Simulation summary

orthorhombic CsCdF2I (No. 47) by DFT-PBE -> average volume per atom 27.7 Å^3/atom
MnZn (Pm-3m) by PW91 (remark: not the ground state) -> average volume per atom 13.3 Å^3/atom [measured: volume 14.47 Å³/atom (diffraction)]